First-principles data

monoclinic aluminum iodide (AlI3) (P21/c) | rVV10 | calculated VBM–CBM gap: 2.68 eV
B20 iron germanide | HSE06+D3 | calculated VBM–CBM gap: 0.00 eV [measured: band gap = 0 eV (a metal, no gap)]
ScCl3 (R-3) | rev-vdW-DF2 | calculated VBM–CBM gap: 3.59 eV
Bi2ZnB2O7 (Pba2), on the r2SCAN structure | B3LYP | calculated VBM–CBM gap: 4.16 eV [measured: Bi2ZnB2O7 (phase not stated): band gap = 3.03 eV]
orthorhombic Ba2YInSe5 (Cmc21), on the r2SCAN+rVV10 structure | HSE06 with spin-orbit coupling | calculated VBM–CBM gap: 1.92 eV [measured: band gap = 2.31 eV (powder, diffuse reflectance)]
tetragonal palladium(II) selenide (PdSe) (P42/mbc), on the r2SCAN structure | B3LYP | calculated VBM–CBM gap: 1.21 eV [measured: PdSe (P42/m): band gap = 0.2 eV (thermal gap)]
α-magnesium hydride (P42/mnm), on the r2SCAN structure | DD-r²SCANH | calculated VBM–CBM gap: 6.16 eV
orthorhombic magnesium tetraboride (MgB4) (Pnma) | r²SCANh | calculated VBM–CBM gap: 0.79 eV
CuFeS2 (I-42d), on the r2SCAN structure | G0W0@r²SCAN with spin-orbit coupling | calculated VBM–CBM gap: 0.77 eV [measured: band gap = 0.53 eV (chalcopyrite)]
orthorhombic holmium orthoferrite | r²SCAN0 (remark: 4f levels left out) | calculated VBM–CBM gap: 5.14 eV [measured: band gap = 2.07 eV (orthorhombic GdFeO3-type perovskite, powder, 300 K, UV-Vis-NIR absorption)]
monoclinic samarium oxide | PBE0 (remark: 4f levels left out) | calculated VBM–CBM gap: 6.00 eV [measured: Sm2O3 (B-form, C2/m): optical gap = 5.04 eV (film, 298 K, UV absorption edge)]
half-Heusler TiPtSn | r2SCAN meta-GGA | calculated VBM–CBM gap: 0.99 eV